At the TPSSh level, BaNiO₂ (Cmcm) (applied [001]–[010] shear of +1.2%) shows a theoretical direct gap E_g,dir of 1.782 eV, a strain-induced change in total energy of 0.150 meV/atom and a shear stress of 0.278 GPa.
At the HSE06 hybrid DFT level, AgInNa₂Se₂ (P6̄m2) (using the Na₂AgAuSe₂ cell parameters) shows an average DOS within approximately ±0.2 eV of the Fermi level of 0.250 states/eV per atom.
According to HSE06 hybrid DFT, Cs₂I₄Se (I4/mmm) (under biaxial strain of +2.4% in the (001) plane, other dimensions fixed) has a theoretical direct gap E_g,dir of 2.660 eV, a strain-induced change in total energy of 2.487 meV/atom and a mean biaxial stress (tension positive) of 0.293 GPa.
At the PBEsol+DMFT level, BCTi₂ (P3̄m1) shows a theoretical energy gap of 0.0 eV.
At the OFR2 level, Ba2CdAs2 (Cmc21) shows an atomic volume of 32 Å^3/atom. Experimentally, it has a volume of 32.18 Å³/atom (150 K, diffraction).
According to rigid-ion Morse (force field), LiNbO3-type ZnTiO3 (R3c) (-3% uniaxial strain along [0001]) has an atomic volume of 10 Å^3/atom.
According to r²SCAN-L, GeN₂PV₄ (P6̄m2) has a formation enthalpy of -0.9 eV atom⁻¹.
At the OFR2 level, AsBGaSb (Pmm2) (at 1.5 gigapascals) shows an average DOS within approximately ±0.2 eV of the Fermi level of 0.034 states/eV per atom.